Crystal, Space group, System, measured, Theory, Electron affinity [eV]
monoclinic Bi4SSe3Te2, "C2/m, monoclinic", "2D form, layer count 1", -, PBE+D4, 4.54
(10-10) hexagonal ordered Mg0.5Zn0.5Se surface, "P6_3mc, hexagonal", thickness t = 7.2 Å, -, DFT-LDA, 4.70
(100) orthorhombic ordered In0.4Al0.6As surface, "Imm2, orthorhombic", thickness t = 8.3 Å, -, PBE0@PBE, 3.56
alpha-germanium monosulfide, -, "2D form, layer count 1", GeS (Pnma): electron affinity = 4.11 eV (photoemission ionisation energy minus band gap), rVV10, 3.37
(11-20) trigonal GeSiCSn surface, "P3m1, trigonal", thickness t = 3.7 Å, -, GGA-PBE, 3.98
(010) orthorhombic Li2TaNbO6 surface, "Amm2, orthorhombic", thickness t = 13.3 Å, -, HSE06@PBE, 3.53
(100) monoclinic gallium oxide surface, -, thickness t = 6.0 Å, "electron affinity = 4 eV (single crystal, (100) face, photoemission spectroscopy)", optB88-vdW, 5.11
(010) m-zirconia surface, -, thickness t = 5.2 Å, ZrO2 (phase not stated): electron affinity = 2.07 eV, GGA-PBE, 1.70
β-Ge3N4, P63/m, "(0001) surface, 4.6 Å film", -, HSE06@PBE, 5.36
chalcopyrite MgSiAs2, I-42d, "(110) surface, 6.3 Å film", -, GGA-PBEsol, 4.73
(010) monoclinic InGaAlP3 surface, "Cm, monoclinic", thickness t = 3.9 Å, -, HSE06@PBE, 3.39
(11-20) hexagonal NaSnN surface, "P6_3mc, hexagonal", thickness t = 5.0 Å, -, vdW-DF-C09, 1.89